Computed values

Formula, Space group, System, expt., Theory, Result
Mg-Tl-In compound Mg10TlIn, "C2, no. 5", -, -, DFT (LDA), average DOS within approximately ±0.4 eV of the Fermi level 0.399 states/eV per atom
Hf2ZrMoN4 (hafnium zirconium molybdenum nitride), "P3m1, no. 156", +2.4% uniaxial strain parallel to [11-20], -, DFT-PBEsol, a 3.053 Å; c 11.28 Å; volumetric mass density 10.81 g cm⁻³; mean nearest-neighbor separation 2.235 Å; shortest center-to-vertex distance in the N coordination polyhedron 2.205 Å; longest N bond length in the first coordination shell 2.347 Å
WS3, Pm-3m, -, -, DFT-HSE06, calculated band gap 0.00 eV
Ba4HfZr3O12 (barium hafnium zirconium oxide), "Im-3m, no. 229", -, -, DFT (LDA), average volume per atom 14.3 Å³ per atom
S1 Se7 Ti3 W1, "P3m1, no. 156", using the WMo3SSe7 cell parameters, -, rev-vdW-DF2, average DOS within approximately ±0.4 eV of the Fermi level 0.439 states/eV per atom
ordered Hf0.5Zr0.5O2, "I4_1/a, no. 88", "(001) biaxial strain, ε = +2%", -, DFT-r2SCAN, a 5.167 Å; c 10.32 Å; volumetric mass density 8.040 g cm⁻³; mean nearest-neighbor separation 2.068 Å; shortest center-to-vertex distance in the Hf coordination polyhedron 2.060 Å; longest Hf bond length in the first coordination shell 2.060 Å
wurtzite AlSb, "P6_3mc, no. 186", -, "AlSb (F-43m): density = 4.2176 g/cm³ (289 K, specific gravity 16/4 C)", DFT-r2SCAN, volumetric mass density 4.191 g cm⁻³; mean nearest-neighbor separation 2.672 Å; a 4.355 Å; c 7.177 Å; smallest separation between any aluminum atom and another atom 2.672 Å
NbAs (niobium arsenide), "Fm-3m, no. 225", -, NbAs (I41md): volume = 17.39 Å³/atom (diffraction), WC, average volume per atom 17.8 Å³ per atom